Simulation summary

compound  space group  case  method  cell volume per atom [Å³ per atom]  experimental value
ordered AlAs0.2Sb0.8  R3m, no. 160  (0001) biaxial strain, ε = -2.4%  PET-MAD-S 1.6 (machine-learned potential)  27  -
Hf3TaAl2C2  P3m1, no. 156  -  PET-MAD-S 1.6 (machine-learned potential)  16  -
Nb3V3AlSn  R3, no. 146  -  r²SCAN+rVV10  16  -
Sn2Pb2CGe3  Pmm2  -  vdW-DF3-opt2  27  -
Sc2ZrIn  P4/mmm, no. 123  (001) biaxial strain, ε = +1%  HSE06  23  -
CsAgBr2  R-3m, no. 166  -  r2SCAN  34  CsAgBr2 (Cmcm): volume 33.86 Å³/atom (diffraction)
AlGe2Sb  I-42d, no. 122  (001) biaxial strain, ε = +0.8%  PBEsol  27  -
CrB-type niobium monoboride  -  (010) biaxial strain, ε = +4.5%  PBEsol  12  unstrained NbB (Cmcm): volume 11.39 Å³/atom (diffraction)
hafnium(IV) sulfide (HfS2)  P21/c, no. 14  -  MACE-MPA-0 (machine-learned potential)  20  -
KPdO6Br  P312  -  SevenNet-0 (machine-learned potential)  16  -
LiLa2O3H  Immm, no. 71  -  r2SCAN  12  -
Sc2SSe2  Immm  at 1 GPa  mBEEF  23  -
BaIn2O4  P6322  -  MACE-MPA-0 (machine-learned potential)  20  BaIn2O4 (P21/c): volume 14.68 Å³/atom (diffraction)
Co3Cu  I4/mmm, no. 139  -  EAM (force field)  11  -
SiO2  Ibam  at 6 GPa  rVV10  11  SiO2 (P3221) at ambient pressure: volume 12.55 Å³/atom (diffraction)
ZrTiBSe  R3m  -  AM05  15  -
LaHgO6I  P312  -  PBEsol  15  -
Nb2RuNi  P4/mmm, no. 123  -  PET-OMat-S (machine-learned potential)  15  -
ordered Si0.25Ge0.75O2  P-4, no. 81  -  r2SCAN  16  -
Ti  P6/mmm  -  HSE06  17  Ti (P63/mmc): volume 17.66 Å³/atom (diffraction)
NbCu2  P6/mmm, no. 191  -  AM05+SOC  13  -
BaNi2P2  I4/mmm, no. 139  (001) biaxial strain, ε = +3.6%  CHGNet 0.3.0 (machine-learned potential)  19  -
LiMoOsAl  F-43m  -  HSE12s  13  -
NiAlSb  F-43m, no. 216  -  r2SCAN  17  -
ordered In0.75Ga0.25Te0.5S0.5  Cm, no. 8  -  HSE06+D3(BJ)  29  -
HfSiC2  R3m, no. 160  -  r2SCAN  13  -
Hf2Ge  I4/mcm  -0.5% uniaxial strain along [110]  r2SCAN  19  -
Pd10CdIn  C2/m, no. 12  -  PET-OMAD-S (machine-learned potential)  15  -
TiSiC2  P-4m2, no. 115  -0.5% uniaxial deformation along [110]  PET-MAD-S 1.6 (machine-learned potential)  12  -
ordered Sr0.5Ca0.5YAu2Zn2  C2/m, no. 12  (001) biaxial strain, ε = +2.4%  HISS  23  -
ordered In0.25Ga0.75As0.5Sb0.25P0.25  Pm, no. 6  -  HISS  25  -
TiMo3  Cmcm, no. 63  -  PET-OMat-S (machine-learned potential)  16  -